Calculated properties

VMoSi₄ (space group C2/m, #12) by r2SCAN => V/N 13 Å³ per atom
Cl (space group Fmmm), at 2 GPa by SevenNet-0+D3(BJ) (machine-learned potential) (remark: doubtful: it relaxed to a cell whose proportions differ from the given one's by over 8%) => V/N 23 Å³ per atom; vs observed: Cl (Cmce) at ambient pressure: volume = 28.35 Å³/atom (100 K, diffraction)
CaY2O4 (space group Fd-3m) by MS0 => V/N 16 Å³ per atom
MgGeN₂ (space group P3m1, #156), -2% [0001] uniaxial strain by r2SCAN => V/N 12 Å³ per atom
Au3Zn (space group P4/mmm) by r²SCAN+SOC => V/N 16 Å³ per atom; vs observed: Au3Zn (Cmce): volume = 16.26 Å³/atom (diffraction)
TaNbRu₃Co₃ (space group P4mm, #99) by TM => V/N 13 Å³ per atom
NaPd₂ (space group Fd-3m, #227) by HISS => V/N 18 Å³ per atom
TiVGe₂Si₂ (space group F222, #22) by PBEsol => V/N 14 Å³ per atom
SbAl₃P₄ (space group P3m1, #156) by WC => V/N 23 Å³ per atom
KN₃ (space group R-3m, #166) by mBEEF => V/N 20 Å³ per atom; vs observed: KN3 (I4/mcm): volume = 16.62 Å³/atom (diffraction)
GeSi₁₀C (space group P3m1, #156), (0001)-plane biaxial strain: -1% by AM05 => V/N 18 Å³ per atom
Nb₃Co₂Mg₃ (space group P-62m, #189) by r2SCAN => V/N 17 Å³ per atom
SrCaMgPAs (space group Cmc2₁, #36), at p = 0.5 GPa by LDA => V/N 24 Å³ per atom
Ti2CuPtGa2 (space group P-6m2) by r²SCAN+SOC => V/N 15 Å³ per atom
IrAsTe (space group Pmn2₁, #31), (100)-plane biaxial strain: +1% by PBEsol => V/N 21 Å³ per atom
Al₈P₇As (space group R3m, #160) by r2SCAN => V/N 21 Å³ per atom